According to r²SCAN, Ga4AlN4Sb [R3m] has a volume of 14.3 Å³ per atom. At the SevenNet-l3i5 (machine-learned potential) level, tetragonal Ag<sub>3</sub>Ti [I4/mmm] (remark: doubtful: it relaxed to a cell whose proportions differ from the given one's by over 8%) shows a volume of 17.5 Å³ per atom. According to SCAN+rVV10, trigonal Al<sub>2</sub>Fe<sub>7</sub> [P-3m1] (at 9 GPa) has a volume of 11.3 Å³ per atom. According to PET-OMat-S (machine-learned potential), orthorhombic In<sub>3</sub>AlMn<sub>2</sub> [Fmmm] has a volume of 19.7 Å³ per atom. At the BLYP level, monoclinic W<sub>2</sub>SrO<sub>6</sub> [C2/m] (-0.5% biaxial strain in the (001) plane) shows a volume of 14.8 Å³ per atom. At the SevenNet-0 (machine-learned potential) level, monoclinic Bi<sub>3</sub>Ga<sub>3</sub>Cd<sub>3</sub>SeS<sub>2</sub> [Cm] shows a volume of 30.7 Å³ per atom. At the PET-OMAD-S (machine-learned potential) level, tetragonal Pb<sub>2</sub>CdSeTe<sub>2</sub> [I-4m2] shows a volume of 39.5 Å³ per atom. At the HSE12 level, tetragonal Al<sub>2</sub>Co<sub>3</sub>Mo [P4/mmm] shows a volume of 11.4 Å³ per atom. According to SOGGA, ScInAl2N4 [R-3m] (at 5 GPa) has a volume of 9.8 Å³ per atom. At the PET-OMat-S (machine-learned potential) level, D019 Co<sub>3</sub>W shows a volume of 11.5 Å³ per atom. Experiment gives Co3W (P63/mmc) a volume of 11.69 Å³/atom (diffraction). According to LDA, orthorhombic CuHg<sub>7</sub> [Fmmm] has a volume of 20.7 Å³ per atom. According to Stillinger-Weber (force field), rhombohedral Cd<sub>4</sub>SSe<sub>3</sub> [R3m] (-2% biaxial strain in the (0001) plane) has a volume of 26.2 Å³ per atom. At the PET-OMat-S (machine-learned potential) level, Tl2Te [P-3m1] shows a volume of 39.1 Å³ per atom. When Tl2Te (C2/c) is measured, the volume is 32.68 Å³/atom (293 K, diffraction). According to AM05, rhombohedral LuNaS<sub>2</sub> [R-3m] has a volume of 21.5 Å³ per atom. Experimentally, LuNaS2 (R-3m) has a volume of 21.49 Å³/atom (293 K, diffraction). According to MS-PBEl, V2GaC [P63/mmc] (+1.5% biaxial strain in the (0001) plane) has a volume of 12.0 Å³ per atom. At the HSE06 level, rhombohedral Ti<sub>3</sub>Te<sub>2</sub>Se [R32] shows a volume of 19.4 Å³ per atom. At the PET-MAD-S 1.6 (machine-learned potential) level, tetragonal NbFr<sub>2</sub>SeI<sub>5</sub> [I4mm] shows a volume of 42.7 Å³ per atom. At the r²SCAN level, trigonal InCdTlCl<sub>6</sub> [P312] shows a volume of 30.5 Å³ per atom. According to MACE-MPA-0 (machine-learned potential), NiAs-type CrTe [P63/mmc] has a volume of 23.3 Å³ per atom. When CrTe (P63/mmc) is measured, the volume is 21.31 Å³/atom (diffraction). At the rSCAN level, Mg3CdO4 [R-3m] shows a volume of 10.2 Å³ per atom. According to N12, CsRb2KH4 [P4/mmm] (-1.5% biaxial strain in the (001) plane) has a volume of 26.8 Å³ per atom. At the LDA level, cubic WN<sub>2</sub> [Fd-3m] shows a volume of 24.8 Å³ per atom. Measurements on WN2 (R-3m) find a volume of 13.18 Å³/atom (diffraction). According to r2SCAN+D3(BJ), K2ThI5Br [Cm] has a volume of 47.3 Å³ per atom. According to HSEsol, trigonal ZnMg<sub>5</sub>S<sub>2</sub>Te<sub>4</sub> [P3m1] (+2.4% biaxial strain in the (0001) plane) has a volume of 29.3 Å³ per atom. At the HSE06 level, NaScIn2Cl6 [R3] shows a volume of 28.3 Å³ per atom. At the SevenNet-0 (machine-learned potential) level, Ta2NbIr [Fm-3m] shows a volume of 17.0 Å³ per atom. According to r²SCAN, tetragonal ZnPd<sub>6</sub>Hf [P4/mmm] (+1.5% biaxial strain in the (001) plane) has a volume of 15.3 Å³ per atom. At the PBEsol level, rhombohedral SnPbSSe [R3m] (at 1 GPa) shows a volume of 25.5 Å³ per atom. At the r2SCAN-L level, IrCu2 [Immm] shows a volume of 12.9 Å³ per atom. According to EAM (force field), Au3Cu [I4/mmm] (-2.4% biaxial strain in the (100) plane) has a volume of 15.3 Å³ per atom. Experimentally, unstrained Au3Cu (Pm-3m) has a volume of 15.58 Å³/atom (diffraction). According to PBEsol, half-Heusler PdYSb (-1.2% biaxial strain in the (001) plane) has a volume of 22.7 Å³ per atom. According to HSE06, monoclinic Sn<sub>2</sub>MoHfS<sub>8</sub> [C2/m] has a volume of 23.1 Å³ per atom.